Calculated properties

1. tetragonal Cr3PtN (P-4m2): PBEsol net spin moment 0.00 Bohr magnetons per atom
2. monoclinic Mn2Fe3Co2 (Cm), shear strain of +3.6% between the [010] and [001] directions: MEAM (force field) (remark: doubtful: this method may have relaxed the cell to another structure than the given one) E_strained − E_unstrained 2.177 meV/atom, shear stress σs 1.645 GPa
3. trigonal InAlWO6 (P-31c), biaxial ε∥ = +2.4%, (11-20) plane: r²SCAN cell volume per atom 11.4 Å³/atom
4. tetragonal ordered BaMg0.75Zn0.25 (P4/mmm), +2.4% biaxial strain in (001), no Poisson relaxation: HSE06 near-Fermi-level density of states (DOS, window half-width ≈ 0.2 eV) 0.799 states/eV per atom, E_strained − E_unstrained 5.388 meV/atom, mean in-plane normal stress in the tension-positive convention 0.867 GPa
5. orthorhombic Ga2AlAs3 (Cmc2_1): TM theoretical energy gap 1.18 eV
6. C2H8ClNOGe (P-1), on the lattice of C2H8ClNOSi: G0W0+BSE exciton binding energy (lowest direct state) 1.659 eV, lowest optically allowed excitonic transition energy 5.374 eV, 589 nm refractive index with excitonic contributions included 1.668
7. monoclinic C14H10 (P2_1), under 1.5 GPa pressure: r²SCAN+D3(BJ) cell volume per atom 8.6 Å³/atom; vs measured: C14H10 (P21) at ambient pressure: volume = 10.09 Å³/atom (diffraction)
8. tetragonal In3PAs2 (I-4m2): SevenNet-0+D3(BJ) (machine-learned potential) C44 24.77 GPa, isotropic Poisson ratio (VRH) 0.329, Vickers hardness HV from an empirical formula 3.288 GPa, longitudinal sound speed in the polycrystalline material 4.003 km/s, polycrystalline transverse sound velocity 2.022 km/s, ΘD (elastic) 224.2 K
9. trigonal U4ReOsAl6 (P-3m1), ε_[0001] = +4.5%, uniaxial: PET-OMat-S (machine-learned potential) cell volume per atom 18.5 Å³/atom
10. monoclinic C6H8As2 (P2_1/c): HSE06+D3 cell volume per atom 11.2 Å³/atom
11. rhombohedral NaAgC2N2 (R-3m): PBEsol lowest Γ-point phonon frequency excluding acoustic modes (imaginary reported as negative) 55.75 1/cm, strong-absorption edge at α = 10 × 10⁴ cm⁻¹ 2.587 eV, spectral reflectance at 589 nm 13.45 %, optical constant n at 589 nm 2.158, imaginary refractive index (589 nm) 0.000, optical constant n at 193 nm 1.960
12. cubic Pb7SnSe8 (Fm-3m), +1% biaxial strain in (001), no Poisson relaxation: PET-MAD-S 1.6 (machine-learned potential) E_strained − E_unstrained 2.327 meV/atom, mean in-plane normal stress in the tension-positive convention 1.213 GPa